Computed values

MoSi2-type Au2Al (I4/mmm, No. 139); r2SCAN; volume: 16.4 Å³ per atom
rhombohedral Cs3AuC4N4 (R3c, No. 161); PBEsol; volume: 24.8 Å³ per atom
orthorhombic TaCu2Al (Cmmm, No. 65); r2SCAN+rVV10; volume: 13.6 Å³ per atom
tetragonal ScSF (P4/nmm, No. 129); r2SCAN+D3(BJ)-ATM+SOC; volume: 13.6 Å³ per atom
Ti2WAl3 (P2/m); N12; volume: 15.5 Å³ per atom
Ti3Au (I4/mmm); r2SCAN; volume: 16.7 Å³ per atom [experimental value: Ti3Au (Pm-3m): volume = 17.83 Å³/atom (diffraction)]
trigonal ordered In0.75Al0.25P0.5As0.5 (P3m1, No. 156), -4.5% uniaxial strain parallel to [1-100]; r2SCAN; volume: 25.1 Å³ per atom
monoclinic PbCdSn2Se4 (P2/m, No. 10), -1.5% uniaxial strain parallel to [100]; PET-MAD-S 1.6 (machine-learned potential); volume: 26.7 Å³ per atom
tetragonal CaGa2SiN4 (I-42m, No. 121), pressure: 12 GPa; SevenNet-l3i5 (machine-learned potential); volume: 11.1 Å³ per atom
orthorhombic Y2PdZnAl4 (Amm2, No. 38); PBEsol; volume: 18.4 Å³ per atom
trigonal LaPbSbO6 (P312, No. 149), pressure: 15 GPa; MACE-MPA-0+D3(BJ) (machine-learned potential); volume: 13.4 Å³ per atom
cubic IrPdCuGa (F-43m, No. 216), pressure: 2.5 GPa; MS2; volume: 13.2 Å³ per atom
tetragonal V2Ru (I4/mmm, No. 139); rMS-RPBEl; volume: 13.3 Å³ per atom
GaAl2PAs2 (P3m1), -1.2% biaxial strain in the (0001) plane; ωB97X; volume: 21.6 Å³ per atom
orthorhombic YTeBr (Pmmn, No. 59), ε_biax = +1% in the (001) plane; r2SCAN+D3(BJ); volume: 35.3 Å³ per atom
YScAs2O8 (I-4m2); HISS; volume: 12.2 Å³ per atom
orthorhombic SrLaPd6Au4 (Immm, No. 71); r2SCAN; volume: 19.6 Å³ per atom
Nb3TiRh2 (P4mm); PET-OMat-S (machine-learned potential); volume: 16.7 Å³ per atom
V3Mo5 (Im-3m); PET-OMat-S (machine-learned potential); volume: 14.8 Å³ per atom
orthorhombic BeCa2O3 (Imm2, No. 44); MACE-MPA-0 (machine-learned potential) (remark: doubtful); volume: 11.7 Å³ per atom
tetragonal BaMg4Ga2Al (P4/mmm, No. 123); PBEsol; volume: 24.5 Å³ per atom
rhombohedral BaCaAuGa (R3m, No. 160); r2SCAN+SOC; volume: 34.3 Å³ per atom
Hf2NbTe2 (I4/mmm); LDA; volume: 22.6 Å³ per atom
tetragonal Ni2AuCd (P4/mmm, No. 123); HSE06; volume: 14.3 Å³ per atom
hexagonal LaNiGe (P-6m2, No. 187); PBEsol; volume: 20.5 Å³ per atom
SiSn (Amm2); PBEsol; volume: 26.9 Å³ per atom
dhcp palladium, -1.6% uniaxial strain parallel to [11-20]; rMS-RPBEl; volume: 14.8 Å³ per atom [experimental value: unstrained Pd (Fm-3m): volume = 14.71 Å³/atom (diffraction)]
Ga3AlSbN3 (Pm); MACE-MPA-0 (machine-learned potential); volume: 16.1 Å³ per atom
orthorhombic ordered Mg0.5Cd0.5Cu2O3 (Pmm2, No. 25); PBEsol; volume: 10.7 Å³ per atom
anti-CdI2-type dititanium oxide (P-3m1, No. 164); r2SCAN; volume: 12.1 Å³ per atom
monoclinic CuSn2As3 (Cc, No. 9); PBEsol; volume: 25.3 Å³ per atom
orthorhombic Cd2PtO4 (Pbam, No. 55); MACE-MPA-0 (machine-learned potential); volume: 12.9 Å³ per atom